Simulation summary

We ran mBJ on AlBN2 in P-4m2 (-1.5% uniaxial strain along [100]) and found that its calculated lowest direct band-gap energy E_dir is 4.565 eV.
We ran HSE06 on Sr2AlTaO6 in No. 12 and found that its calculated lowest direct band-gap energy E_dir is 5.270 eV.
When InGa3P2Sb2 in No. 156 (cell parameters taken from InAl3P2Sb2) is calculated with HISS (remark: doubtful), the calculated lowest direct band-gap energy E_dir is 0.281 eV.
When Cu2GaAlO4 in No. 58 is calculated with HSE06, the calculated lowest direct band-gap energy E_dir is 3.107 eV.
When NaAgF6 in No. 148 (under uniaxial strain of -1% in the [1-100] direction) is calculated with GW (G0W0 from HSE06), the calculated lowest direct band-gap energy E_dir is 6.061 eV.
When HgAl4Sb4S in R3m is calculated with PBEsol, the calculated lowest direct band-gap energy E_dir is 0.305 eV.
We ran HISS on SrMgAsI in No. 166 and found that its calculated lowest direct band-gap energy E_dir is 3.284 eV.
When KLaPbF6 in No. 143 is calculated with HSE06, the calculated lowest direct band-gap energy E_dir is 6.533 eV.
We ran rev-vdW-DF2 on In2GaAl2N5 in No. 160 and found that its calculated lowest direct band-gap energy E_dir is 0.830 eV.
When CsRb3AuICl2 in No. 6 is calculated with WC, the calculated lowest direct band-gap energy E_dir is 3.292 eV.
When Sc2Se2Te in No. 160 is calculated with LDA, the calculated lowest direct band-gap energy E_dir is 1.023 eV.
We ran r2SCAN on LaCu2BiO2Se2 in No. 99 (+1.5% (100) biaxial strain, out-of-plane dimension fixed) and found that its calculated lowest direct band-gap energy E_dir is 0.274 eV.
When GeBi2Se4 in No. 166 (at a pressure of 1 GPa) is calculated with LDA (VWN), the calculated lowest direct band-gap energy E_dir is 0.258 eV.
We ran HSE06 on Cd3ZnSe3Te in No. 8 (at a pressure of 3 GPa) and found that its calculated lowest direct band-gap energy E_dir is 1.461 eV.
We ran LDA on tetragonal SrTiO3 (under uniaxial strain of +2% in the [100] direction) and found that its calculated lowest direct band-gap energy E_dir is 1.748 eV. As measured, unstrained SrTiO3 (perovskite, I4/mcm) has a band gap of 3.26 eV (single crystal, 3 K, optical absorption).
We ran DD-RSH-CAM on KTlI2 in No. 160 (+4.5% strain along the [11-20] axis, no transverse cell relaxation) and found that its calculated lowest direct band-gap energy E_dir is 4.597 eV.